SevenNet-0 (machine-learned potential) predicts that bismuth orthoniobate (BiNbO₄) in Cmc2₁, orthorhombic (remark: without LO-TO splitting) has a highest phonon wavenumber at q = 0 (without LO–TO splitting) of 823 cm^-1. Experiment gives BiNbO4 (Pnna) a highest zone-centre phonon of 894 cm⁻¹ (powder, Raman scattering at room temperature).

PET-OMat-S (machine-learned potential) gives GeLaPtSi in P2₁/m, monoclinic (remark: without LO-TO splitting) a highest phonon wavenumber at q = 0 (without LO–TO splitting) of 326 cm^-1.